When Sc5Cu (C2/m) is calculated with DFT (r2SCAN), the incompressibility is 61 GPa. When Mg2Ag4ZnGa2 (C2/m) is calculated with DFT (r2SCAN), the shear modulus is 24.3 GPa, the Young's modulus E is 66.1 GPa, the Poisson's ratio is 0.36, the crystallographic density Dx is 7.34 g/cc, the modulus of hydrostatic compression is 76.6 GPa and the universal anisotropy index (5G_V/GR + KV/KR − 6) is 2.2. When KAu3Sn3 (Pmmn) is calculated with DFT (r2SCAN), the atomic volume is 24 Å³/atom. Experiment gives KAu3Sn3 (Pmmn) a volume of 23.64 Å³/atom (293 K, diffraction). When Ba2Sr2Pt (P4/mmm) is calculated with DFT (r2SCAN), the nearest-neighbour Sr–Pt distance is 3.07 Å, the nearest-neighbour Ba–Pt distance is 3.15 Å and the nearest-neighbour Ba–Sr distance is 4.40 Å. When CsYCoSe3 (Cmcm) is calculated with r2SCAN+rVV10, the Cs 5p electron count per atom (filled states) is 6.0, the barycentre of the filled part of the Cs 5p band referenced to the valence band edge Ev is -8.18 eV, the Y 4d electron count per atom (filled states) is 1.9, the Co 3d electron count per atom (filled states) is 7.5, the barycentre of the filled part of the Co 3d band referenced to the valence band edge Ev is -2.45 eV and the Se 4p electron count per atom (filled states) is 4.9. When Pd4Pt4Sb (I4/mmm) is calculated with DFT (r2SCAN), the formation energy per atom is -0.2 eV per atom. When Cs2LiBi (Cmcm) is calculated with r2SCAN+rVV10, the splitting of the top two valence bands is 0.00 eV. We ran r2SCAN shifted to the HSE06 gap on Cs2Ni2PaS4 (C2/m) and found that its n(589 nm, E nearly ⊥ ac) is 2.74, its refractive index at 589 nm at 8° to the c axis is 2.61 and its refractive index n at 589 nm for polarisation normal to (100) is 3.41. We ran DFT (r2SCAN) on Cs3CdH5 (I4/mcm) and found that its main component Vzz of the EFG tensor at Cd is -2.02 ×10²¹ V/m² and its (Vxx − Vyy)/Vzz at the Cd site is 0.00. When YFe3Ge2 (P63/mmc) is calculated with DFT (r2SCAN), the net magnetic moment μ is 0.0 Bohr magnetons per atom. We ran DFT (r2SCAN) on Pt5Zn2Ge (Pbam) and found that its electronic density of states at the Fermi level N(EF) is 0.16 per eV per atom. We ran r2SCAN+rVV10 shifted to the HSE06 gap on LiAgHg2Br6 (R-3) and found that its calculated excess of the optical onset over the energy gap is 0.37 eV, its lowest photon energy with direct absorption coefficient α_dir ≥ 10 μm⁻¹ is 3.37 eV, its direct-transition absorption coefficient α(589 nm) is 0.00 per μm and its theoretical maximum power conversion efficiency of a 0.5 μm thick solar cell from direct absorption is 7.2 %.